Simulation summary

Formula & Symmetry & Case & Method & Remark & Result & experimental value \\
\hline
MnAgZnIn & P4mm & - & r²SCAN & doubtful & density of states within about 0.2 eV of the Fermi energy 0.381 states/eV per atom & - \\
GeSn$_{2}$S$_{2}$Se$_{4}$ & P3m1 & on the lattice of NbSn2S2Se4 & HSE06 & - & calculated E$_{g}$ (direct) 1.106 eV & - \\
BaBiO$_{2}$I & I4mm & - & PBEsol & - & static dielectric constant ε$_{0}$ 24 & - \\
wolframite-type NiMoO$_{4}$ & - & +1% biaxial strain in the (010) plane & PBEsol+DMFT & not the ground state & maximum PM-phase persistent d-shell moment 1.838 μB; largest instantaneous d-shell magnetic moment 1.888 μB & - \\
Na$_{5}$LiO$_{6}$ & Cm & - & MACE-MPA-0 (machine-learned potential) & - & largest normal-mode wavenumber at the simulation cell's Brillouin-zone center 851.3 1/cm & - \\
LaZrSbO6 & P312 & - & r²SCAN & - & cell parameter a 5.419 angstrom; unit-cell edge length c 5.141 angstrom; crystal density 5.688 g cm⁻³; mean nearest-neighbor separation 2.058 angstrom & - \\
ordered CdS$_{0.8}$Se$_{0.2}$ & R3m & at 4 GPa & Stillinger-Weber (force field) & - & atomic volume 24 Å³ per atom & - \\
Ga$_{2}$SeTe$_{2}$ & Cc & - & vdW-DF-cx & - & E$_{form}$ -0.4 eV atom⁻¹ & - \\
cubic Na$_{3}$Sb & Fm$\bar{3}$m & +0.5% uniaxial strain along [001] & revM06 & - & atomic volume 25 Å³ per atom & unstrained Na3Sb (P63/mmc): volume 29.48 Å³/atom (diffraction) \\
CdHgZn$_{2}$Te$_{3}$Se & Cm & - & Stillinger-Weber (force field) & - & atomic volume 30 Å³ per atom & - \\
NaCaCdInBr6 & R3 & - & HSE06 & - & C$_{44}$ 8.44 GPa; largest normal-mode wavenumber at the simulation cell's Brillouin-zone center 182.8 1/cm; mixing enthalpy with respect to R3 NaCa$_{2}$InBr$_{6}$ and R3 NaCd$_{2}$InBr$_{6}$ 4.225 meV per atom; Voigt-Reuss-Hill Poisson ratio ν$_{VRH}$ 0.351; isotropic aggregate V$_{P}$ 2.910 km s⁻¹; isotropic aggregate V$_{S}$ 1.393 km s⁻¹ & - \\
C54 TiGe$_{2}$ & - & -1.5% uniaxial strain along [001] & LDA & without LO-TO splitting & highest Γ-point phonon frequency 341 1/cm & - \\
CdHg$_{5}$Se$_{3}$Te$_{3}$ & P3m1 & - & PET-OMAD-S (machine-learned potential) & - & G$_{VRH}$ 12.56 GPa; Young's modulus (Voigt–Reuss–Hill average) 34.44 GPa; C$_{11}$ 61.68 GPa; C$_{12}$ 39.04 GPa; C$_{13}$ 30.82 GPa; C$_{33}$ 74.60 GPa & - \\
AuIn$_{3}$Sb$_{2}$Te$_{2}$ & P$\bar{4}$m2 & - & PBEsol & - & C$_{44}$ 23.11 GPa; Voigt-Reuss-Hill Poisson ratio ν$_{VRH}$ 0.333; isotropic aggregate V$_{P}$ 3.278 km s⁻¹; isotropic aggregate V$_{S}$ 1.639 km s⁻¹; Debye temperature derived from elastic moduli 169.4 K & - \\
Hf$_{6}$Mn$_{3}$NiIr$_{2}$ & Immm & - & r2SCAN+rVV10 & - & calculated VBM–CBM gap 0.0 eV & - \\
ZrPtCuSn & F$\bar{4}$3m & - & MACE-MPA-0 (machine-learned potential) & - & E$_{form}$ -0.6 eV atom⁻¹ & - \\
TiP-type ZrAs & - & at 2.5 GPa & optPBE-vdW & - & atomic volume 20 Å³ per atom & ZrAs (P63/mmc) at ambient pressure: volume 20.16 Å³/atom (diffraction) \\
TaV3Pt4 & I4/mmm & - & PBEsol & - & isotropic aggregate V$_{P}$ 5.421 km s⁻¹; isotropic aggregate V$_{S}$ 3.079 km s⁻¹; Debye temperature derived from elastic moduli 419.6 K & - \\
SrLaAgSeTe$_{2}$ & Cmcm & - & PET-OMat-S (machine-learned potential) & - & atomic volume 31 Å³ per atom & - \\
HgZn$_{4}$SeTe$_{4}$ & Cm & -0.75% biaxial strain in the (001) plane & HSE06 & - & atomic volume 29 Å³ per atom & - \\
MgCdCu$_{2}$O$_{4}$ & R3m & - & HSE06 & doubtful: the run may have ended in a false, metastable or unconverged electronic or spin state & density of states within about 0.2 eV of the Fermi energy 0.130 states/eV per atom; degree of spin polarisation around E$_{F}$ -100 % & - \\
ordered Hg$_{0.6}$Zn$_{0.4}$S & R3m & - & Stillinger-Weber (force field) & - & G$_{VRH}$ 27.60 GPa; Young's modulus (Voigt–Reuss–Hill average) 74.53 GPa; C$_{11}$ 126.1 GPa; C$_{12}$ 63.61 GPa; C$_{13}$ 60.48 GPa; C$_{33}$ 125.7 GPa & - \\
SnBr$_{2}$ & C2/m & - & rVV10 & - & lowest zone-centre optic mode frequency (negative when imaginary) 24.50 1/cm & - \\
spinel CdIn$_{2}$O$_{4}$ & Fd$\bar{3}$m & +2% biaxial strain in the (110) plane & PBEsol & without LO-TO splitting & highest Γ-point phonon frequency 563 1/cm & - \\